Computed values

| formula | space group | case | theory | remark | result | measured |
|---|---|---|---|---|---|---|
| WMo | P21/m | on the lattice of TiMo | RPBE | - | density of states within about 0.2 eV of the Fermi level 0.531 states/eV per atom; mean Fermi velocity 7.208 10⁵ m/s | - |
| rock-salt SrS | - | - | PBEsol | - | volume 26.6 Å³/atom | volume 27.26 Å³/atom (diffraction) |
| cubic GaP | - | - | HSE06@PBE | - | calculated band gap 2.25 eV | band gap 2.26 eV (300 K) |
| AlBAs2 | P-4m2 | - | PBE+D3(BJ) | - | volume 18.1 Å³/atom | - |
| TaWMo2 | Fm-3m | - | PBEsol | - | density of states within about 0.2 eV of the Fermi level 0.454 states/eV per atom; shear modulus (Hill average) 124.3 GPa; Young's modulus (Hill average) 324.2 GPa; elastic constant C11 486.3 GPa; elastic constant C12 170.7 GPa; elastic constant C44 105.9 GPa | - |
| TiZr2N3 | I4/mmm | - | r2SCAN | - | volume 11.3 Å³/atom | - |
| L12 NbRh3 | - | on the lattice of HfRh3 | PBE | - | density of states within about 0.2 eV of the Fermi level 0.592 states/eV per atom; mean Fermi velocity 5.076 10⁵ m/s | - |
| B2 MgY | Pm-3m | +0.8% uniaxial strain along [110] | PBEsol | without LO-TO splitting | highest zone-center phonon frequency 230 cm-1 | - |
| Al3N2P | P3m1 | - | PBEsol | - | bulk modulus 130 GPa | - |
| Ge2C | I41/amd | - | PET-OMAD-S (machine-learned potential) | - | shear modulus (Hill average) 62.15 GPa; Young's modulus (Hill average) 158.8 GPa; elastic constant C11 186.8 GPa; elastic constant C12 74.36 GPa; elastic constant C13 88.54 GPa; elastic constant C33 195.9 GPa | - |
| L10 NiZn | - | - | PBE | - | bulk modulus 150 GPa | - |
| BaAgTeF | P4/nmm | - | PET-OMAD-S (machine-learned potential) | - | shear modulus (Hill average) 15.64 GPa; Young's modulus (Hill average) 42.00 GPa; elastic constant C11 82.70 GPa; elastic constant C12 28.73 GPa; elastic constant C13 37.37 GPa; elastic constant C33 44.96 GPa | - |